Simulation summary

Compound; Space group; Case; Method; Result; measured
CsLi2I3; No. 63; -; r2SCAN+rVV10; total (electronic + ionic) dielectric constant ε_0 for screening of a point charge 9.3; -
Ge; No. 96; -; HSE06; net magnetic moment μ 0.00 Bohr magnetons per atom; -
V5B6; No. 65; -; r2SCAN; "ρ 5.59 g/cc; energy relative to the most stable decomposition products 4 meV per atom; crystal binding energy relative to isolated atoms 6.39 eV per atom; DOS at the Fermi level 0.34 per eV per atom"; -
CdI2-type HfSe2; -; -; HSE06; calculated E_g 1.20 eV; band gap = 1.31 eV (20 K, transmittance and thermoreflectance)
YSi (110) surface; No. 141; -; r2SCAN+rVV10; electron work function 3.58 eV; -
Li2LaGdNb20O32; No. 1; -; r2SCAN; incompressibility 129 GPa; -
Zr2SnO6; No. 136; -; HSE06; heat of formation -2.90 eV per atom; -
brannerite-type MgV2O6 (111) surface; -; -; r2SCAN+rVV10; surface formation energy 0.95 J/m²; -
K5As4; No. 14; -; r2SCAN+rVV10; cell volume per atom 34.2 A^3/atom; -
Li3Bi3Te2O12 (100) surface; No. 230; -; PBEsol; surface formation energy 0.96 J/m²; -
Ta6NbPdSe; No. 129; -; r2SCAN+rVV10; "ρ 14.08 g/cc; energy relative to the most stable decomposition products 33 meV per atom; crystal binding energy relative to isolated atoms 7.31 eV per atom; DOS at the Fermi level 0.75 per eV per atom"; -
NaCaAlTeO6; No. 4; ion: Mn2+, site: Ca; r2SCAN+U, scaled to measurement; r²SCAN+U emission energy E_em of Mn²⁺ 2.25 eV; -